Crystal  Symmetry  lab value  Functional  Result
BiCuSe2  No. 62  -  r2SCAN  ρ 7.12 g/cm3; E_hull (compound itself excluded from the hull) 18 meV/atom; cohesive energy 3.12 eV atom⁻¹
CsPbF3  No. 38  CsPbF3 (Pm-3m): volume = 22.12 Å³/atom (diffraction)  r²SCAN+rVV10  V/N 21.8 Å³ per atom